## GeHfMn in P-62m, no. 189
r2SCAN meta-GGA results
bulk modulus: 125 GPa

## Ti6C3O2 in C2/m
r2SCAN meta-GGA results
bulk modulus: 213 GPa

## Sb16Te3 in R-3m, no. 166
r2SCAN+D4 results
bulk modulus: 37 GPa

## ordered Zr0.75Ti0.25N in R-3m, no. 166
r2SCAN meta-GGA results
bulk modulus: 266 GPa

## Cs2Gd2Sb2Se9 in C2/m
r2SCAN+rVV10 results
bulk modulus: 28 GPa

## Cd8FeTe32Zn23 in P-42m, no. 111
r2SCAN+rVV10 results
bulk modulus: 49 GPa

## Na5O4Y in Pbca, no. 61
r2SCAN+rVV10 results
bulk modulus: 53 GPa

## orthorhombic Bi2MoO6
r2SCAN meta-GGA results
bulk modulus: 46 GPa

## O4V2Zn in I4_1/a, no. 88
r2SCAN+U results
bulk modulus: 188 GPa

## Ba2O(SeO4) in P21/c
r2SCAN meta-GGA results
bulk modulus: 46 GPa

## NiSiW in Pnma, no. 62
r2SCAN meta-GGA results
bulk modulus: 266 GPa

## BiO16SrZr7 in P1, no. 1
r2SCAN meta-GGA results
bulk modulus: 171 GPa

## O8Ti3V in C222, no. 21
r2SCAN+U+rVV10 results
bulk modulus: 144 GPa

## Nb3Ni12Ti in Pmm2, no. 25
r2SCAN meta-GGA results
bulk modulus: 226 GPa

## MnGa11Se30 in P1
r2SCAN+rVV10 results
bulk modulus: 21 GPa

## Na5Mn2(CO3)2(PO4)2 in P-1
r2SCAN+U results
bulk modulus: 61 GPa

## C2La2Te in C2/c, no. 15
r2SCAN meta-GGA results
bulk modulus: 66 GPa

## chalcopyrite silver aluminum telluride
r2SCAN+rVV10 results
bulk modulus: 50 GPa

## Cu48GaSn15 in Fmm2, no. 42
r2SCAN meta-GGA results
bulk modulus: 125 GPa

## HfNi4Pd in F-43m, no. 216
r2SCAN meta-GGA results
bulk modulus: 209 GPa

## Sn3Te in P4/mmm, no. 123
r2SCAN+rVV10 results
bulk modulus: 52 GPa

## Cu2InGaTe2Se2 in C2
r2SCAN+rVV10 results
bulk modulus: 61 GPa

## TiSb2 (titanium diantimonide) in I4/mcm, no. 140
r2SCAN+rVV10 results
bulk modulus: 98 GPa
experiment: bulk modulus 91 GPa (CuAl2-type, resonant ultrasound spectroscopy)

## FeGd6Sb2 in P-62m, no. 189
r2SCAN meta-GGA results
bulk modulus: 58 GPa